Computed values

Formula & Space group & System & Functional & Remark & Highest phonon wavenumber at q = 0 (without LO–TO splitting) [1/cm] & experimental value \\
\hline
cubic perovskite MoCaO$_{3}$ & #221 & under 6 GPa pressure & DFT-PBE & without LO-TO splitting & 700 & - \\
MoSSe & #187 & - & DFT (LDA) & without LO-TO splitting & 464 & MoSSe (Janus 2H-type monolayer, P3m1): highest zone-centre phonon = 444 cm⁻¹ (monolayer, 10 K, Raman) \\
MoZrN$_{2}$ & #187 & - & PET-OMat-S (machine-learned potential) & without LO-TO splitting & 579 & - \\
Ge$_{3}$Si & #156 & - & Tersoff (force field) & without LO-TO splitting & 435 & - \\
Cr$_{2}$TaCN$_{2}$ & #38 & - & MACE-MPA-0 (machine-learned potential) & without LO-TO splitting & 498 & - \\
MgSn & #225 & - & PET-OMat-S (machine-learned potential) & without LO-TO splitting & 202 & - \\
Zn$_{3}$O$_{4}$ & #227 & - & SevenNet-0 (machine-learned potential) & without LO-TO splitting & 560 & - \\
Ti$_{2}$CSn & #194 & cell parameters taken from Hf$_{2}$CSn & PET-MAD-S 1.6 (machine-learned potential) & without LO-TO splitting & 502 & - \\
GaInAsSb & Pmm2 & -1% uniaxial strain along [010] & PET-OMat-S (machine-learned potential) & without LO-TO splitting & 211 & - \\
PbZrS2F2 & P4mm & - & SevenNet-0 (machine-learned potential) & without LO-TO splitting & 344 & - \\
CuZnO2 & P3m1 & - & revPBE & without LO-TO splitting & 471 & - \\
Ni$_{2}$LaBaS$_{6}$ & #225 & - & PET-OMat-S (machine-learned potential) & without LO-TO splitting & 362 & - \\
L12 Fe3Ga & Pm-3m & -0.8% uniaxial strain along [001] & PET-OMat-S (machine-learned potential) & without LO-TO splitting & 278 & - \\
AlBAs2 & P-6m2 & - & PBE+D3(BJ) & without LO-TO splitting & 573 & - \\
MoTiN & #156 & - & DFT-PBEsol & without LO-TO splitting & 599 & - \\
Bi$_{2}$La & #64 & - & MACE-MPA-0 (machine-learned potential) & without LO-TO splitting & 108 & - \\